Simulation summary

According to PET-MAD-S 1.6 (machine-learned potential), Li2CuSb in Fm-3m has a V/N of 15.7 Å^3/atom.
In the lab, Ca2Ge (P63mc) shows a volume of 31.39 Å³/atom (diffraction). At the LDA level, Ca₂Ge in No. 225 shows a V/N of 29.6 Å^3/atom.
According to EAM (force field), PtAgCuAl in No. 47 (+2.4% uniaxial deformation along [001]) (remark: doubtful: it relaxed to a cell whose proportions differ from the given one's by over 8%) has an elastic strain energy of 2.616 meV/atom and a uniaxial tensile stress (negative in compression) of 2.431 GPa.
According to MACE-MPA-0 (machine-learned potential), WAg in No. 221 (remark: without LO-TO splitting) has a highest-frequency Γ mode without LO–TO splitting of 150 cm^-1.
At the SCAN level, LuSbO₄ in No. 18 shows a harmonic average of the effective mass of holes over crystal directions of 1.674 m0.
At the PBEsol+D3(BJ) level, CdInGaTe₄ in No. 16 shows a bulk modulus B_0 of 42 GPa.
Experiment gives SiC (3-layer polytype, F-43m) a highest zone-centre phonon of 795 cm⁻¹ (Raman). At the Tersoff (force field) level, SiC in No. 38 (remark: doubtful: the result may have an error that comes from the set-up or the analysis; without LO-TO splitting) shows a highest-frequency Γ mode without LO–TO splitting of 1637 cm^-1.
At the PBEsol level, MgCd₂HgS₄ in No. 8 shows a harmonic average of the effective mass of holes over crystal directions of 0.317 m0.
According to rev-vdW-DF2, WVSe₂Te₂ in No. 187 (with the lattice vectors of WMoSe₂Te₂) has a theoretical bandgap of 0.00 eV.
At the GFN1-xTB (tight binding) level, W4SSe7 in Pm (+0.5% biaxial strain in the (001) plane) shows a harmonic average of the effective mass of holes over crystal directions of 0.755 m0, an elastic strain energy of 0.593 meV/atom and an average in-plane stress (σ_xx + σ_yy)/2 (tensile > 0) of 1.022 GPa.
According to LDA, CuInO₂ in No. 99 has a formation energy from the elements of -0.96 eV/atom.
According to r2SCAN+rVV10, WMo₃SeTe₇ in No. 156 has a theoretical bandgap of 0.65 eV.
In the lab, WTe2 (1T' monolayer, Pmn21) shows a band gap of 0.06 eV (monolayer, film, ARPES). At the GW (G0W0 from LDA) level, 2H-WTe2 in P63/mmc (+0.75% uniaxial strain along [1-100]) shows a theoretical bandgap of 1.10 eV.
According to GFN1-xTB (tight binding), NbWMo₂S₈ in No. 187 (at a pressure of 1 GPa) has an electronic density of states near the Fermi level (within about 0.4 eV) of 0.250 states/eV per atom.
According to MACE-MPA-0 (machine-learned potential), Ti₂NbN₃ in No. 65 has a formation energy from the elements of -1.50 eV/atom.
According to PBEsol, HfSnGe₄Si₂O₁₆ in No. 12 (+1.5% [001]/[010] shear strain) has a mean nearest-neighbour distance of 1.865 Å, a shortest Si–neighbor distance in the first coordination shell of 1.782 Å and a longest Si bond length in the first coordination shell of 1.853 Å.
According to PET-OMat-S (machine-learned potential), a 2D form of Sn₃Se₄S₂ (uniaxial strain ε_yy = -1%, y in-plane and ⊥ shortest lattice vector) has an elastic strain energy of 0.677 meV/atom and a uniaxial stress as force per unit width (positive for tension) of -0.549 N/m.
According to GW (G0W0 from PBEsol), Hf₃SiO₈ in No. 65 has a theoretical minimum direct energy gap of 4.526 eV.
At the PBE level, ferroelectric LiTaO₃ (biaxial ε_∥ = +1.2%, (0001) plane) (remark: doubtful) shows a harmonic average of the effective mass of holes over crystal directions of 2.132 m0.
At the PBEsol level, Sc₂InN₃ in No. 12 (+0.75% uniaxial deformation along [001]) shows a V/N of 11.7 Å^3/atom.
At the PBE level, TaNb₂VO₁₀ in No. 6 (+1.2% uniaxial deformation along [010]) shows a longest Ta bond length in the first coordination shell of 2.227 Å and an average transverse strain of -0.364 %.
According to PW91, MnCoNi₆ in No. 123 has an electronic density of states near the Fermi level (within about 0.2 eV) of 1.162 states/eV per atom, a spin polarisation near the Fermi level of -60.14 % and a largest on-site spin moment of 3.127 Bohr magnetons.
At the PET-OMAD-S (machine-learned potential) level, HfW in No. 221 (biaxial ε_∥ = +2.4%, (110) plane) shows a wavenumber of the lowest-lying optical phonon at the Brillouin zone centre (negative if imaginary) of 153.8 cm^-1.
According to GFN1-xTB (tight binding), PbSi₃C₄ in No. 156 (+1.5% uniaxial deformation along [112̄0]) has an elastic strain energy of 2.558 meV/atom and a uniaxial tensile stress (negative in compression) of 4.311 GPa.
According to LDA, anatase HfO2 in I41/amd (remark: doubtful: it includes the strain energy of another functional's geometry) has a relative energy vs. the Pca21 polymorph of 51.56 meV/atom.
According to LDA, InB2N3 in P63/mcm has a CBM effective mass of 0.33 m0.
At the r²SCAN level, a sheet of Cd2AsBr (+2.4% uniaxial strain in its plane, at right angles to a shortest lattice vector) (remark: doubtful: the result may owe much to the strain of another method's geometry) shows an E_vac − E_VBM of 4.49 eV.
According to r²SCAN, InAl₂BP₄ in No. 156 (+1.5% uniaxial deformation along [0001], cell otherwise fixed) (remark: without LO-TO splitting) has a highest-frequency Γ mode without LO–TO splitting of 678 cm^-1.
At the PBEsol level, La₂O₂Se in No. 164 (remark: without LO-TO splitting) shows a highest-frequency Γ mode without LO–TO splitting of 388 cm^-1.
According to PBEsol, Li₂NiCl₄ in No. 65 has a calculated density of 2.828 g/cm3, a mean nearest-neighbour distance of 2.413 Å, a lattice parameter along the a axis of 7.174 Å, a lattice parameter b of 10.05 Å, a c-axis lattice parameter of 3.490 Å and a mean distance between the nickel site and the 6 closest atoms of 2.375 Å.
At the PBE level, MgZnO₂ in No. 166 (biaxial ε_∥ = -1.6%, (0001) plane) shows a lattice strain perpendicular to the (0001) planes of 0.926 %.
At the r²SCAN level, hcp Ru in No. 194 (biaxial ε_∥ = +1%, (0001) plane) shows an electronic density of states near the Fermi level (within about 0.2 eV) of 0.787 states/eV per atom and a ⟨v_F⟩ of 6.681 10⁵ m/s.